Simulation summary

1. K$_{2}$PdF$_{6}$ (Fm-3m, No. 225): r2SCAN+SOC electron band mass 2.22 m₀
2. Hf2Zr2S5Se3 (Pm): r2SCAN+D3(BJ) hole conductivity effective mass (directional harmonic mean) 0.305 m₀
3. Pb$_{4}$CdS$_{4}$Te (I4/m, No. 87), +1% axial strain in the [100] direction: PBEsol electron band mass 0.22 m₀
4. YGa (Cmcm), -2% uniaxial strain along [100]: HSE12s calculated energy band gap 0.00 eV
5. Li$_{2}$HPS$_{4}$ (P1, No. 1), -1% axial strain in the [100] direction: HSE06 calculated energy band gap 3.69 eV
6. ordered Mg$_{0.5}$Zn$_{1.5}$BeTe$_{3}$ (P3m1, No. 156): SevenNet-l3i5 (machine-learned potential) heat of formation -0.46 eV atom⁻¹
7. In$_{4}$Ga$_{2}$Te$_{3}$Se$_{3}$ (P3m1, No. 156), at 2 GPa: rev-vdW-DF2 calculated direct band gap 0.165 eV
8. CrWPt$_{6}$ (P-6m2, No. 187): PBEsol V/N 14.8 Å³ per atom
9. C$_{14}$H$_{24}$Ge$_{2}$ (C2/m, No. 12): HSE06+D3 calculated direct band gap 5.815 eV, hole conductivity effective mass (directional harmonic mean) 2.798 m₀
10. CdSb2S4 (R-3m): rSCAN (remark: doubtful: it includes the strain energy of another functional's geometry) heat of formation -0.37 eV atom⁻¹
11. Ir$_{5}$RhCo$_{10}$ (C222, No. 21): optPBE-vdW (remark: doubtful) magnetization M 0.77 μB per atom
12. KSnP (P6$_{3}$mc, No. 186): PET-MAD-S 1.6 (machine-learned potential) heat of formation -0.47 eV atom⁻¹
13. Rh$_{5}$AgP (P4/mmm, No. 123): revTPSS (remark: doubtful: it includes the strain energy of another functional's geometry) heat of formation -0.07 eV atom⁻¹
14. Lu$_{4}$P$_{3}$Bi (Pm-3m, No. 221): r2SCAN V/N 23.4 Å³ per atom
15. ZnAlNSe (R3m, No. 160): MACE-MPA-0 (machine-learned potential) bulk modulus B 101 GPa
16. CaPd2Sn2 (I4/mmm): PBEsol heat of formation -0.66 eV atom⁻¹
17. CsMg$_{4}$SbAs$_{2}$ (P4/mmm, No. 123): PBEsol (remark: doubtful) electron band mass 0.18 m₀
18. CaRuC (P4/nmm), at 1.5 GPa: PBEsol+DMFT calculated energy band gap 0.00 eV
19. C$_{6}$H$_{10}$F$_{6}$N$_{2}$Si (P2/c, No. 13): rVV10 V/N 9.4 Å³ per atom; vs observed: volume 9.40 Å³/atom (100 K, diffraction)
20. Ga4Al2AsSb5 (C2), +1% biaxial strain in the (001) plane, other dimensions held: HSE06 calculated energy band gap 0.97 eV
21. K$_{2}$TaCl$_{6}$ (Fm-3m, No. 225), (110) biaxial strain, ε = -0.5%: r2SCAN calculated density 3.281 g/cm^3, average nearest-neighbor distance 2.639 Å, min. K–1NN distance 3.473 Å, maximum first-shell K–neighbour separation r$_{max}$ 3.502 Å, out-of-plane strain normal to (110) 0.353 %; vs observed: unstrained K2TaCl6 (phase not stated): density 3.017 g/cm³
22. ZnNi5 (Cmmm): LDA calculated energy band gap 0.00 eV
23. MoPd$_{4}$ (I4/m, No. 87), (001) biaxial strain, ε = +3%: WC density of states within about 0.2 eV of the Fermi energy 0.806 states/eV per atom
24. cubic perovskite RbCaH$_{3}$, (001) biaxial strain, ε = +1.6%: PBEsol+D3(BJ) (remark: doubtful) hole conductivity effective mass (directional harmonic mean) 1.196 m₀